Simulation summary

scandium indium aluminum nitride (Sc2InAlN4) (space group C2/m), [100]–[010] shear strain: +3% / DFT-PBE / electron effective mass: 0.63 m_0
indium gallium sulfide (InGa3S4) (space group P3m1), uniaxially strained by +1.5% along [1-100] / PBE+D3(BJ) / strain-induced change in total energy: 1.308 meV atom⁻¹ / uniaxial stress σ (positive in tension): 1.319 GPa
Mg6WSeO12 (space group R-3) / DFT-PBEsol (remark: without LO-TO splitting) / top zone-centre optical mode: 842 1/cm
lanthanum hafnium oxide (La4Hf3O12) (space group R-3) / TPSS / hole effective mass (harmonic mean over directions): 1.173 m_0
hafnium niobium oxide (HfNbO4) (space group P2_1) / MACE-MPA-0 (machine-learned potential) (remark: without LO-TO splitting) / top zone-centre optical mode: 633 1/cm
strontium iron oxide (Sr2Fe2O5) (space group P4/mmm) / SevenNet-l3i5 (machine-learned potential) / frequency of the lowest Γ-point optical mode (negative values denote imaginary frequencies): 85.96 1/cm
bismuth vanadium sulfide (BiVS4) (space group P2/m) / DFT (LDA) (remark: doubtful) / largest on-site spin moment: 0.000 μ_B
Mg2SSe (space group P3m1) / DFT-PBEsol / bulk modulus B: 53 GPa
W2AuAl5 (space group P4/mmm) / EAM (force field) / frequency of the lowest Γ-point optical mode (negative values denote imaginary frequencies): 58.62 1/cm
zirconium tin selenide (ZrSnSe4) (space group P-4m2), under an applied pressure of 1 GPa / DFT-PBE / D(E) averaged from about 0.2 eV below to about 0.2 eV above EF: 0.207 states/eV per atom
zinc-blende silicon carbide, (111)-plane biaxial strain: +3%, cell clamped out of plane / DFT-PBEsol / static dielectric constant: 10.8; vs lab value: unstrained SiC (3C, F-43m): static permittivity = 9.6
lanthanum yttrium aluminum oxide (La2YAl3O9) (space group P4/mmm) / DFT-r2SCAN / average volume per atom: 10.6 Å^3/atom
aluminum yttrium oxide (AlYO3) (space group P3m1) / PW91 / average volume per atom: 12.5 Å^3/atom; vs lab value: AlYO3 (P63/mmc): volume = 12.34 Å³/atom (diffraction)
Sb2Te3, sheet / DFT-r2SCAN / conduction band minimum below the vacuum level: 4.03 eV
cassiterite (tin dioxide) / DFT-PBE (remark: doubtful) / static dielectric constant: 12.8; vs lab value: static permittivity = 13 (298 K)
InGaSSe, 2D sheet / DFT-PBE / average in-plane Young's modulus of the sheet: 56.76 N/m
ytterbium (Yb) (space group Fm-3m) / PBEsol+SOC / D(E) averaged from about 0.2 eV below to about 0.2 eV above EF: 3.573 states/eV per atom / mean magnitude of the group velocity on the Fermi surface: 0.862 10⁵ m/s
tantalum niobium nitride (TaNb4N5) (space group Amm2), (001) biaxial strain, ε = +0.75% / DFT-r2SCAN / calculated E_gap: 0.00 eV
ScPbPBr2 (space group P-6m2), under an applied pressure of 3 GPa / rVV10 / calculated minimum direct energy gap: 0.697 eV
nickel lead sulfide (NiPbS2) (space group P-3m1) / MACE-MPA-0 (machine-learned potential) (remark: doubtful: it relaxed to a cell whose proportions differ from the given one's by over 8%) / bulk modulus B: 67 GPa
intermetallic Co2AgTi (space group P-6m2) / EAM (force field) / average volume per atom: 14.4 Å^3/atom
HfNb2N3 (space group Immm) / DFT-PBE / average volume per atom: 11.2 Å^3/atom
Ti2TaRu3 (space group P4/mmm) / RPBE (remark: doubtful: it includes the strain energy of another functional's geometry) / formation energy from the elements: -0.58 eV per atom
intermetallic TiGa3 (space group Pm-3m) / DFT-PBEsol (remark: without LO-TO splitting) / top zone-centre optical mode: 250 1/cm
RuWCN (space group P6_3mc) / DFT-PBEsol / average volume per atom: 10.3 Å^3/atom
indium gallium aluminum nitride (In3GaAl2N6) (space group P3m1), (10-10) biaxial strain, ε = +1.5% / PET-OMat-S (machine-learned potential) / average volume per atom: 13.7 Å^3/atom
WC-type molybdenum monocarbide, [1-100]–[11-20] shear strain: +0.75% / DFT-PBE / mean nearest-neighbor separation: 2.197 angstrom / min. Mo–1NN distance: 2.197 angstrom / d_max from Mo to its first coordination shell: 2.201 angstrom
Mg2SnSiN4 (space group I-4) / PET-OMAD-S+D3(BJ) (machine-learned potential) (remark: without LO-TO splitting) / top zone-centre optical mode: 773 1/cm
K2Pb2PSb (space group P3m1) / PET-MAD-S 1.6 (machine-learned potential) / formation energy from the elements: -0.43 eV per atom
Cu4NCl (space group P-43m) / DFT-PBEsol / average volume per atom: 15.8 Å^3/atom
Be2Zn3S4Se (space group R3m), +1.6% uniaxial strain along [11-20] / DFT-r2SCAN / electron effective mass: 0.44 m_0
h-BN-type magnesium oxide, from an initial WZ structure / DFT (LDA) / calculated E_gap: 3.48 eV; vs lab value: MgO (Fm-3m): band gap = 7.8 eV (direct)